Computed values

* Zr(CN2)2 (space group No. 60): r2SCAN+D4 ρ_calc 2.65 g/cc, ΔE vs. competing phases 67 meV per atom
* KTe2O6 (space group No. 12): G0W0 with spin-orbit coupling calculated band-gap energy 3.06 eV
* silver monobromide (space group No. 216): r2SCAN mean atomic volume 30.5 A^3/atom; vs measured: AgBr (Fm-3m): volume 24.04 Å³/atom (diffraction)
* half-Heusler lithium zinc arsenide (space group No. 216): HSE06 mean atomic volume 17.4 A^3/atom
* Li2MnF4 (space group I4/mmm): r2SCAN+U formation energy -3.00 eV per atom
* silver pertechnetate (space group No. 31): PBEsol mean atomic volume 15.1 A^3/atom; vs measured: AgTcO4 (I41/a): volume 13.84 Å³/atom (100 K, diffraction)
* SrRh2Zn2 (space group No. 139): r2SCAN mean atomic volume 18.9 A^3/atom
* BaCdAsI (space group No. 164), temperature: 300, bands: hse06, carriers: electrons, doping: 19: r2SCAN's bands fitted to HSE06's (with spin-orbit coupling) energy gap Eg of the band structure used, at the HSE06+SOC level 1.09 eV
* K3Ba3SbP2 (space group P-62m): r2SCAN+rVV10 mean atomic volume 34.9 A^3/atom
* Li2PdGa (space group No. 216): PBEsol e-ph-limited resistivity at room temperature, minimised over current direction 8.44 uOhm cm, ratio of the resistivity along the least conductive direction to that along the most conductive 1.00, ρph(77 K) from Ziman's resistivity formula 1.39 uOhm cm, temperature coefficient of the phonon-limited resistivity at room temperature 0.37 % per K, Drude relaxation time at room temperature 10.4 fs, plasma frequency (PBEsol) 7.47 eV
* Pd3Sb (space group No. 225): r2SCAN ρ_calc 11.18 g/cc, electronic density of states at the Fermi level N(EF) 0.44 per eV per atom
* Chevrel phase InMo6Se8: r2SCAN formation energy -0.58 eV per atom
* Na2Au (space group No. 62): r2SCAN formation energy -0.24 eV per atom
* HgBr2 (space group P-3m1): r2SCAN+rVV10 ρ_calc 6.80 g/cc, ΔE vs. competing phases 19 meV per atom, E_coh per atom 1.76 eV per atom; vs measured: HgBr2 (Cmc21): cohesive energy 1.57 eV per atom (heats of formation); HgBr2 (orthorhombic, Cmc21): density 6.08 g/cm³
* Al(SeO3)F (space group No. 143): r2SCAN calculated band-gap energy 4.99 eV
* Li2CeBr4Cl2 (space group No. 12): r2SCAN formation energy -1.88 eV per atom
* Ti2Nb2CuGe (space group No. 22): PBEsol net spin moment 0.00 Bohr magnetons per atom
* Tl3MoH5TeO9 (space group No. 1): r2SCAN+rVV10 mean atomic volume 14.5 A^3/atom
* LuCBr (space group C2/m): r2SCAN+rVV10 second-largest principal plasma energy ħω_p as a fraction of the largest 0.74
* KTi2TaS6 (space group No. 162): r2SCAN+rVV10, from the optical spectrum conduction-electron plasma energy 3.03 eV
* CsCuTe (space group No. 194): r2SCAN ion-clamped dielectric constant 6.44
* HfAl2B6 (space group P6/mmm), wavelength: 555, thickness: 10: PBEsol b* color value (+ yellow, − blue) 8, chroma C* 14, solar absorption efficiency of a flat surface 45 %, visible light transmission (VLT) at 10 nm film thickness 37 %, energy width of the hyperbolic regime 0.00 eV, reflectance difference between polarizations at 555 nm 15 points
* SrRhTl3 (space group Pm-3m): r2SCAN mean atomic volume 29.0 A^3/atom
* CaAl2Ge2 (space group No. 164): PBEsol e-ph-limited resistivity at room temperature, minimised over current direction 44.99 uOhm cm, ratio of the resistivity along the least conductive direction to that along the most conductive 1.93, ρph(77 K) from Ziman's resistivity formula 8.31 uOhm cm, temperature coefficient of the phonon-limited resistivity at room temperature 0.37 % per K, Drude relaxation time at room temperature 21.8 fs, plasma frequency (PBEsol) 2.05 eV
* Pb3V2O8 (space group P-1): r2SCAN ρ_calc 7.06 g/cc, ΔE vs. competing phases -2 meV per atom, E_coh per atom 5.19 eV per atom
* ZnBe2I4Br2 (space group No. 118): r2SCAN+rVV10 electron density-of-states effective mass 0.47 m_0, m*e along the lightest axis 0.42 m_0, m*e along the heaviest axis 0.51 m_0, energy of the next band above the CBM at the same k-point, relative to the CBM 0.48 eV, hole density-of-states effective mass 8.70 m_0, mh* along the lightest direction 1.67 m_0
* Mg2ZnTeO6 (space group No. 1): a calculation of effective masses (r2SCAN on PBE0's structure, without spin-orbit coupling) magnitude of the exchange splitting of the valence band edge 0.00 eV
* magnesium orthotellurate (space group No. 148): DD-r2SCANH with spin-orbit coupling calculated band-gap energy 6.96 eV
* HgCd2Br6 (space group No. 162): HSE06 calculated band-gap energy 3.14 eV
* CoRh2Sn3 (space group No. 38): r2SCAN formation energy -0.29 eV per atom
* NaScS2 (space group No. 227), temperature: 300, bands: hse06, carriers: holes, doping: 19: strained cells' stresses (r2SCAN) longitudinal (P-wave) modulus fed into AMSET 119 GPa
* Ca3SnS4 (space group No. 47): HSE06 mean atomic volume 23.7 A^3/atom